Simulation summary

LDA predicts that a two-dimensional (2D) nanosheet of zinc lead oxide ZnPbO₂ (remark: doubtful) has a conduction band minimum below the vacuum level of 2.47 eV.
rev-vdW-DF2 gives a sheet of Ge2SSe (space group Pmc21) (4 layers) a computed lowest direct band-gap energy E_dir of 0.928 eV. As measured, bulk Ge2SSe (alloy, Pnma) has a smallest direct gap of 1.38 eV (polarised absorption and photoreflectance).
r²SCAN predicts that the neutral point defect Cuᵢ in rhombohedral GaBP₂ (space group R3m, no. 160) (28-atom supercell under +1% (0001) biaxial strain ({111} of the parent cubic lattice)) (remark: doubtful) has a total spin moment per cell of 0.981 Bohr magnetons.
RPBE predicts that the (0001) surface of 4H-Ge (space group P63/mmc) (13.4 Å film, hydrogen-capped) has a conduction band minimum below the vacuum level of 3.88 eV.